Computed values

We ran DFT-r2SCAN on In$_4$NSb$_3$ (space group No. 156) and found that its average DOS within approximately ±0.2 eV of the Fermi level is 0.165 states/eV per atom.

We ran DFT-PBEsol on LaAlSe$_2$ (space group No. 31) and found that its polycrystalline transverse sound velocity is 2.652 km/s and its Θ$_D$ (elastic) is 306.0 K.

When InPt$_2$Te$_3$ (space group No. 164) is calculated with mBEEF, the average DOS within approximately ±0.2 eV of the Fermi level is 0.395 states/eV per atom.

When ZnTe (space group P42/mnm) is calculated with PET-OMat-S (machine-learned potential), the atomic volume is 31 Å³ per atom. As measured, ZnTe (F-43m) has a volume of 28.22 Å³/atom (diffraction).

We ran DFT-r2SCAN on CaCo$_2$Si$_2$ (space group No. 139) (+1.2% biaxial strain in the (001) plane) and found that its perpendicular strain ε$_⊥$ along the (001) normal is -0.891 %.

We ran SevenNet-0 (machine-learned potential) on FeCo$_4$Mn (space group No. 191) and found that its atomic volume is 11 Å³ per atom.

We ran DFT-r2SCAN on Li2InGaTe4 (space group I-4) and found that its lowest optical phonon frequency at Γ (imaginary shown as negative) is 48.11 cm^-1.

When In3Al2P4N (space group R3m) is calculated with GFN1-xTB (tight binding) (remark: without LO-TO splitting), the top zone-centre optical mode is 523 cm^-1.